First-principles data

According to PET-OMAD-S (machine-learned potential), substitutional gallium on the zinc site in Pt₆SnZn (P4/mmm, tetragonal) (site fraction 1/4) has a substitution energy of -0.51 eV.

According to HSE06@PBE, a BaBiLi(101̄0) slab (P6̄2m, hexagonal) (14.5 Å thick film) has a calculated lowest direct band-gap energy E_dir of 0.972 eV.

At the DFT-PBEsol level, a Li₂O₂Pd(010) slab (Immm, orthorhombic) (7.6 Å thick film) shows an electron affinity (EA) of 3.33 eV.

According to PBE+D3(BJ), a sheet of TaSnSe4 (P2/m) (1 layer) has an E_vac − EF of 5.26 eV.

At the DFT (LDA) level, diindium pentatelluride (Cmc2₁, orthorhombic) shows a volume per atom of 33.1 Å³ per atom. As measured, In2Te5 (C2/c) has a volume of 35.19 Å³/atom (diffraction).

According to DFT-PBEsol, the (100) surface of SrCuZnGe2 (I-4m2) (8.5 Å film) has an average nearest-neighbor distance of 2.591 Å, a vertical distance between the film's topmost and bottommost nuclei of 6.749 Å and a min. internuclear distance of 2.400 Å.

According to DFT-PBEsol, a CSi₂(110) slab (Imma, orthorhombic) (5.1 Å thick film) (remark: doubtful: the gap is so narrow that the bands may be crossed or inverted) has a calculated lowest direct band-gap energy E_dir of 0.751 eV.

According to mBJ, substitutional copper on the sodium site in AlCl₆Cs₂Na (Fm3̄m, cubic) (site fraction 1/4) has a calculated max. energy gap near EF of 3.544 eV and a calculated energy separation between the highest filled and lowest empty states of 3.544 eV.

At the hybrid DFT (HSE06) level, an AsIn₃Sb₂(010) slab (Imm2, orthorhombic) (20.3 Å thick film) shows a valence band maximum below the vacuum level of 4.92 eV.

At the DFT (r2SCAN) level, the (010) surface of Na3In2CoO6 (C2/m) (14.1 Å film) shows a valence band maximum below the vacuum level of 4.08 eV.

At the r2SCAN+D3(BJ) level, an isolated sheet of Sb₄Se₃Te₃ (Pm, monoclinic) (layer count 2) shows an electron affinity (EA) of 4.19 eV.

At the DFT (r2SCAN) level, Mg₃N₈Si₄Zn (P1, triclinic) (remark: doubtful: it includes the strain energy of another functional's geometry) shows an energy of mixing ΔE_mix (reference states: MgSiN₂ and ZnSiN₂, both in space group Pna21) of -1.237 meV/atom.